First-principles data

| Crystal | Space group | Case | Method | Calculated energy gap [eV] | lab value |
|---|---|---|---|---|---|
| TiPtHg | P4/nmm | +3.6% shear strain between [100] and [001] | HISS | 0.0 | - |
| tetragonal TaGa₂Al₃ | P-4m2 | - | HISS | 0.0 | - |
| orthorhombic Ga₃AsN₂ | Cmc2₁ | - | rev-vdW-DF2 | 1.2 | - |
| monoclinic PtGe | C2/m | at 2 GPa | hybrid DFT (HSE06) | 0.0 | PtGe (Pnma) at ambient pressure: band gap 0 eV (a metal, no gap) |
| GaB2NAs2 | P3m1 | - | hybrid DFT (HSE06) | 0.8 | - |
| Hg3Te2Cl2 | I213 | - | hybrid DFT (HSE06) | 2.9 | band gap 3.0 eV |
| orthorhombic TaSi | Pnma | -0.5% uniaxial strain along [001] | hybrid DFT (HSE06) | 0.0 | - |
| tetragonal Cs₂SrCaI₂Br₄ | I4/mmm | on the lattice of Cs2SrMnI2Br4 | DFT (r2SCAN) | 4.9 | - |
| trigonal TiAs₂O₆F₂ | P-3m1 | - | HSE06+D3 | 4.3 | - |
| tetragonal Au₂Cu₂TiS₄ | I-42m | on the lattice of Ag2Cu2TiS4 | GW (G₀W₀@r2SCAN) | 1.3 | - |
| tetragonal LaPtSi | I4₁md | -1% biaxial strain in the (001) plane | hybrid DFT (HSE06) | 0.0 | unstrained LaPtSi (tI12, I41md): band gap 0 eV (a metal, no gap) |
| rhombohedral Al₅N₂P₂Sb | R3m | +1.5% uniaxial strain along [11-20] | DFT (PBEsol) | 0.0 | - |
| L12 PtNi₃ | Pm-3m | +1.5% biaxial strain in the (001) plane | hybrid DFT (HSE06) | 0.0 | - |
| tetragonal SrTaNO₂ | P4mm | - | DFT (LDA) | 1.2 | SrTaNO2 (perovskite, I4/mcm): optical gap 2.2 eV (diffuse reflectance) |
| Mn2B2Si | Cmmm | - | PBEsol+DMFT | 0.0 | - |
| orthorhombic YMn₂Si₂ | Fmmm | - | HISS | 0.0 | - |